In the lab, RuAs2 (Pnnm) shows a = 5.428, b = 6.183, c = 2.969 Å (diffraction, on the paper's own axes).
Task: estimate the HSE06 result for marcasite-type RuAs$_{2}$.
Answer: lattice parameter a 5.406 Å, b 6.179 Å and lattice parameter c 2.967 Å

When GaP (F-43m) is measured, the band gap is 2.26 eV (cubic, 300 K).
Q: What does DD-r2SCANH with spin-orbit coupling give for zinc-blende GaP (F-43m) (on the r2SCAN structure)?
A: The calculated band-gap energy is 2.33 eV.

Q: What does RPBE give for orthorhombic Ta$_{3}$N$_{5}$ (remark: the highest polar mode's)?
A: The zone-center transverse-optic mode frequency ω$_{TO}$ is 808 cm⁻¹.

Experimentally, Tl2O (R-3m) has a volume of 22.51 Å³/atom (diffraction).
Q: What does r2SCAN give for Tl$_{2}$O (R$\bar{3}$m)?
A: The atomic volume is 23.8 Å^3/atom.

Experimentally, NbNi3 (Pmmn) has a volume of 12.44 Å³/atom (diffraction).
Task: estimate the rev-vdW-DF2 result for delta-NbNi$_{3}$.
Answer: atomic volume 12.2 Å^3/atom

Experiment gives LaCuOS (P4/nmm) a = 4, c = 8.53 Å.
Q: What does r2SCAN+rVV10 give for LaCuOS (P4/nmm)?
A: The lattice parameter a is 3.966 Å and the lattice parameter c is 8.466 Å.

Task: estimate the PBEsol result for langbeinite Tl$_{2}$Cd$_{2}$(SO$_{4}$)$_{3}$.
Answer: ΔH$_{f}$ -1.39 eV per atom

Q: What does PBE+D3 give for NaBa$_{4}$Sb$_{3}$O$_{12}$ (Im$\bar{3}$m)?
A: The ΔH$_{f}$ is -2.22 eV per atom.

Task: estimate the HSEsol result for elpasolite AgCl6Cs2In.
Answer: calculated band-gap energy 2.33 eV

Q: What does r2SCAN give for LiCu$_{3}$TiS$_{4}$ (P$\bar{4}$3m)?
A: The ΔH$_{f}$ is -0.98 eV per atom.

Experiment gives Cu2SnS3 (Cc) a = 6.653, b = 11.537, c = 6.665 Å (single crystal, single-crystal X-ray diffraction, on the paper's own axes).
Q: What does OFR2 give for Cu$_{2}$SnS$_{3}$ (Cc)?
A: The lattice parameter a is 6.611 Å, the b is 11.450 Å, the lattice parameter c is 6.638 Å and the unit cell parameter beta is 109.65 degrees.

In experiments on MnSi (P213), the formation enthalpy is -14.48 kcal/mol (298 K).
Q: What does MACE-MPA-0 (a learned potential that was trained on PBE), at its own relaxed structure and not DFT's give for B20 MnSi?
A: The ΔH$_{f}$ is -0.47 eV per atom.

In experiments on Bi2Hg3S2Cl8 (C2/m), a = 12.938, b = 7.383, c = 9.261 Å (on the paper's own axes).
Task: estimate the r2SCAN result for Bi$_{2}$Hg$_{3}$S$_{2}$Cl$_{8}$ (C2/m).
Answer: lattice parameter a 13.095 Å, b 7.495 Å, lattice parameter c 9.387 Å and unit cell parameter beta 117.01 degrees

When ZrO2 (P21/c) is measured, the formation enthalpy is -263.1 kcal/mol (monoclinic, 298 K).
Q: What does r2SCAN give for monoclinic ZrO$_{2}$?
A: The ΔH$_{f}$ is -3.75 eV per atom.

Q: What does OFR2 give for thiospinel CuRh$_{2}$S$_{4}$?
A: The net magnetization is 0.00 μB/atom.

As measured, PbTe (Fm-3m) has a highest zone-centre phonon of 31.7 cm⁻¹ (a transverse optical mode, at 300 K).
Task: estimate the rVV10 result for altaite (PbTe) (remark: without LO-TO splitting).
Answer: highest Γ-point phonon frequency 31 cm⁻¹

Experiment gives Ru4CeP12 (Im-3) a = 8.038 Å (X-ray diffraction).
Q: What does PBE give for cubic Ru4CeP12 (No. 204)?
A: The lattice parameter a is 8.086 Å.

Experimentally, LiSrBO3 (P21/c) has an optical gap of 5.81 eV (powder, Gd-doped phosphor study, sol-gel, diffuse reflectance).
Task: estimate the G₀W₀@HSE06 result for LiSrBO$_{3}$ (P2$_{1}$/c) (on the r2SCAN structure).
Answer: calculated band-gap energy 7.99 eV

Experiment gives BiTeI (P-3m1) a band gap of 0.38 eV.
Q: What does r2SCAN+D4 give for BiTeI (P3m1)?
A: The calculated min. direct gap is 1.55 eV.

When Ba (Im-3m) is measured, the longitudinal speed of sound is 2080 m/s (295 K), the transverse speed of sound is 1.28 km/s and the Debye temperature is 110 K (bcc).
Q: What does SCAN give for Ba (Im$\bar{3}$m)?
A: The longitudinal sound velocity is 2.12 km/s, the transverse acoustic velocity is 1.27 km/s and the T$_{Debye}$ is 101 K.

Task: estimate the vdW-DF3-opt2 result for LiLuF$_{4}$ (I4$_{1}$/a).
Answer: ΔH$_{f}$ -3.86 eV per atom

As measured, Tl2SeO4 (Pnma) has a = 7.927, b = 6.086, c = 10.934 Å (291 K, diffraction, on the paper's own axes).
Task: estimate the r2SCAN+rVV10 result for Tl2SeO4 (Pnma).
Answer: lattice parameter a 7.884 Å, b 5.899 Å and lattice parameter c 10.892 Å

Q: What does r2SCAN give for Be2C (Fm-3m)?
A: The elastic modulus C$_{33}$ is 599 GPa, the elastic modulus C$_{44}$ is 207 GPa and the elastic modulus C$_{66}$ is 207 GPa.

Task: estimate the HSE06 result for TbPO4 (I41/amd) (remark: the highest of several in any direction).
Answer: ω$_{LO}$(q → 0) 1200 cm⁻¹